DFT results

Cs4K2CuSi2O8 (P42/mnm); r²SCAN; volume 20 Å³ per atom; vs experiment: volume 19.41 Å³/atom (diffraction)
Sm3SbO7 (#63); r²SCAN; volume 14 Å³ per atom
Ba4Sn4O11 (Amm2); r²SCAN; volume 15 Å³ per atom
Sr16MoSi7O32 (#1); PBEsol; volume 14 Å³ per atom
Y2GeO2 (#139); r²SCAN; volume 19 Å³ per atom
ZrNiPb (#216); r²SCAN+rVV10; volume 20 Å³ per atom
Cu2CdGeTe2S2 (C2); r²SCAN+rVV10; volume 24 Å³ per atom
In4GeS3 (#139); r²SCAN; volume 22 Å³ per atom
K3AlF6 (#225); r²SCAN+rVV10; volume 15 Å³ per atom
Fe3GeTe2 (#194); r²SCAN+rVV10; volume 19 Å³ per atom
kesterite-type Cu2ZnGeTe4; HSE06+D3; volume 26 Å³ per atom
Lu2GeTe (R-3m); r²SCAN+rVV10; volume 26 Å³ per atom
Ac7Rh5 (#63); r²SCAN; volume 30 Å³ per atom
Ni2Ir13 (#2); r²SCAN; volume 14 Å³ per atom
YPt2Ge (Pnma); r²SCAN; volume 18 Å³ per atom
α-SnSe (#62); r²SCAN+rVV10; volume 27 Å³ per atom; vs experiment: SnSe (Fm-3m): volume 27.27 Å³/atom (diffraction)